antifluorite Na2S (space group Fm-3m) by GW (G₀W₀@PBE) → calculated lowest direct band-gap energy E_dir 4.226 eV
TiMoCu₂ (space group P6̄m2, #187), in the TiTaCu₂ lattice by r2SCAN+rVV10 → calculated band gap E_g 0.00 eV
Ca₃NSb (space group Pm3̄m, #221) by HSE03 → calculated lowest direct band-gap energy E_dir 0.928 eV
1T-PdTe₂, +1.6% equibiaxial strain in (0001) by PBEsol → in-plane ρλ product 11.46 10⁻¹⁶ Ω m², ρ_0 × λ (∥ c) 14.80 10⁻¹⁶ Ω m², strain energy per atom 4.748 meV/atom, ⟨σ_∥⟩ (tension positive) 1.963 GPa
GaBPSb (space group P3m1, #156), uniaxial strain ε = -4.5% along [0001] by PBEsol → lattice constant a 3.761 Å, c-axis lattice parameter 5.981 Å, ρ_calc 5.287 g/cc, avg. NN distance r_NN 2.123 Å, distance from boron to the closest atom in its first coordination shell 1.947 Å, maximum distance from B to its first-shell neighbors 1.947 Å
HfZrCAs (space group P4/mmm, #123) by PBE → minimum optical phonon frequency ω_min at the Γ point (imaginary modes negative) -71.74 1/cm
ilmenite CdTiO₃ (space group R3̄, #148) by PBE → calculated band gap E_g 2.97 eV; vs observed: CdTiO3 (R-3): band gap 3.98 eV (film, 125.07 nm, UV-Vis transmission)
purple plague (AuAl₂) (space group Fm3̄m, #225), +1.6% equibiaxial strain in (110) by PBEsol (remark: without LO-TO splitting) → highest optical phonon frequency at Γ 260 1/cm
rock-salt LaS (space group Fm-3m), -2.4% biaxial strain in the (001) plane, other dimensions held by r2SCAN → electrical resistivity at 300 K 15.2 μΩ·cm; vs observed: unstrained LaS (cubic, Fm-3m): resistivity 25 μΩ cm
AuCu3-type LaPd₃, -1.2% equibiaxial strain in (001) by PBEsol → calculated band gap E_g 0.00 eV; vs observed: unstrained LaPd3 (Pm-3m): band gap 0 eV (a metal, no gap)
CaBe₂P₂ (space group P3̄m1, #164), in the CaBe₂As₂ lattice by PBEsol → calculated lowest direct band-gap energy E_dir 1.532 eV
half-Heusler ZrCoBi by LDA → V/N 18.8 Å^3/atom
wurtzite InN by PBEsol on HSE06 bands + spin-orbit coupling → directionally averaged electron mobility at 300 K 4975 cm²/(V s), in-plane (basal) electron mobility at 300 K 5200 cm²/(V s), μ_e along c at 300 K 4524 cm²/(V s), electron mobility at 300 K averaged over directions in the strained plane 5200 cm²/(V s), electron mobility perpendicular to the strained plane at 300 K 4524 cm²/(V s), hole mobility at 300 K averaged over x, y and z 51.79 cm²/(V s); vs observed: electron mobility 3200 cm²/(V s) (wurtzite, 298 K, low doping), electron mobility 3200 cm²/(V s) (wurtzite), hole mobility 30 cm²/(V s) (wurtzite, 300 K)
Al₃N₂P (space group P3m1, #156) by WC → DOS within ~0.2 eV of E_F 0.122 states/eV per atom
ordered Sc₀.₅Al₀.₅N (space group P4/mmm, #123), uniaxial strain ε = +1.2% along [110] by PBEsol → average transverse strain -0.277 %
IrRhAl₂ (space group P4/mmm, #123), superlattice, 2/2 stacking by PBEsol (remark: doubtful) → DOS within ~0.4 eV of E_F 0.263 states/eV per atom